Crystal; Symmetry; System; lab value; Theory; Remark; top zone-centre optical mode [1/cm]
Fe7Ga; I4/mmm; +1.5% biaxial strain in the (110) plane; -; r2SCAN; without LO-TO splitting; 302
CsTlK2I4; P2/m; -; -; HISS; without LO-TO splitting; 113
LiThNSe; R-3m; +2.25% shear strain between [11-20] and [1-100]; -; MACE-MPA-0+D3(BJ) (machine-learned potential); without LO-TO splitting; 553
CsK4CuO2Se; P4/mmm; +1.5% uniaxial strain along [001]; -; r2SCAN; without LO-TO splitting; 625
α-ThSi2-type LaGe2; I41/amd; -; -; HSEsol; without LO-TO splitting; 226
PbAg2Se2; P-3m1; -; -; vdW-DF-C09; without LO-TO splitting; 171
Mo7Ag; P4/mmm; -; -; PBEsol; without LO-TO splitting; 278
LaCuTe; P-6m2; -; -; HSE06; without LO-TO splitting; 197
InGa3Te3S; P3m1; -; -; PET-OMAD-S+D3(BJ) (machine-learned potential); without LO-TO splitting; 291
MnRhPtGa; F-43m; on the lattice of MnRhPtAl; -; r2SCAN; without LO-TO splitting; 242
TiPtAuLi; I-4m2; -; -; r2SCAN; without LO-TO splitting; 393
Li3AsO4; I-42m; -; Li3AsO4 (Pnma): highest zone-centre phonon = 888 cm⁻¹ (powder, infrared absorption); HSE06; without LO-TO splitting; 822
CdRh2In; Fm-3m; -; -; r2SCAN; without LO-TO splitting; 189
Ti2TaCu3; Pmmm; -; -; HSE06; "doubtful: it relaxed to a cell whose proportions differ from the given one's by over 8%; without LO-TO splitting"; 242
NbRuSi; P-6m2; +2% biaxial strain in the (10-10) plane; -; HSE06; without LO-TO splitting; 376
CsNaTeBr4Cl2; C2; -; -; HSE06; without LO-TO splitting; 255